Simulation summary

When a nanosheet of GeSb$_{2}$Te$_{4}$ (+2% uniaxial strain along the shortest lattice vector, other dimensions fixed) is calculated with r2SCAN, the computed smallest valence-to-conduction band gap at the same k-point is 0.531 eV.
When LuBiC$_{3}$N$_{6}$ [R3, no. 146] (ε$_{biax}$ = -2% in the (0001) plane) is calculated with optB88-vdW, the computed smallest valence-to-conduction band gap at the same k-point is 2.854 eV.
In experiments on unstrained Pb4Ga4GeS12 (tetragonal, P-421c), the band gap is 2.35 eV (approximate). We ran GW (G₀W₀@PBE) on Pb$_{4}$Ga$_{4}$GeS$_{12}$ [P$\bar{4}$2$_{1}$c, no. 114] ((001) in-plane biaxial strain of +3.6%, no out-of-plane cell relaxation) and found that its computed smallest valence-to-conduction band gap at the same k-point is 3.276 eV.
Experimentally, Sb2O3 (Pccn) has an optical gap of 3.32 eV (taking the transition as direct, at an unstated temperature, by diffuse reflectance, on a powder). We ran DD-r2SCANH on Sb$_{2}$O$_{3}$ [P$\bar{4}$2$_{1}$c, no. 114] and found that its computed smallest valence-to-conduction band gap at the same k-point is 3.946 eV.